DFT results

SnCa3H2 (Cmcm) by HSE → computed smallest valence-to-conduction band separation at the same k-point 0.55 eV, bandgap calculated with spin–orbit coupling (SOC) 0.51 eV, computed direct band gap with SOC 0.51 eV
Sc12C5N (C2/m) by r²SCAN → elastic stiffness constant C11 216 GPa, elastic stiffness constant C12 60.0 GPa, elastic stiffness constant C13 21.3 GPa, elastic stiffness constant C22 216 GPa, elastic stiffness constant C23 21.4 GPa, elastic stiffness constant C33 162 GPa
C14H18O6 (P-1) by r2SCAN+rVV10 → ΔEf -0.4 eV/atom
face-centered cubic nickel by HSE → computed energy band gap 0.0 eV [experimental value: band gap 0 eV (a metal, no gap)]
chalcopyrite CuInSe2 (I-42d) by HSE06+SOC → minimum electron effective mass m*e,min over all directions 0.084 m_e, conduction-band effective mass along the heaviest axis 0.094 m_e, DOS effective mass md* of the conduction band 0.080 m_e, conduction-band effective DOS at 300 K 5.7e+17 cm⁻³, mh* 0.73 m_e, minimum hole effective mass over all directions 0.72 m_e [experimental value: electron mass 0.09 m_e (chalcopyrite), hole mass 0.71 m_e (chalcopyrite, 300 K)]
Ag2CaGe2 (I4/mmm) by r²SCAN → Bader partial charge averaged over Ca sites 1.44 e, Bader partial charge averaged over Ag sites -0.24 e, Bader partial charge averaged over Ge sites -0.48 e
SnPd6Sr2B (R-3m) by r²SCAN → shortest Pd–B bond length 2.09 Å, shortest Pd–Sn bond length 2.68 Å, shortest Sr–Pd bond length 3.12 Å
GaPt6Ba2B (R-3m) by r²SCAN → L* 77, color coordinate a* 1, b* 2, C*ab 3
Y5Cu2Ga (I4/mcm) by r²SCAN → cell volume per atom 24 Å^3/atom
La2PdCuAs2O2 (P-4m2) by r²SCAN → bulk modulus B0 88 GPa
La4Ge2N (Cmce) by r²SCAN → worst-axis ρ0λ 38.0 ×10⁻¹⁶ Ω m²
HgBaSbF (P4/nmm) by r2SCAN+rVV10 → cell volume per atom 25 Å^3/atom